First-principles data

Within DFT (PBE), LiRuGa₂ in Fm3̄m is found to have a cell length a of 6.068 Å, a density ρ of 7.358 g/cc and an average nearest-neighbor distance ⟨dNN⟩ of 2.627 Å. Measurements on it find a = 6.077 Å (diffraction).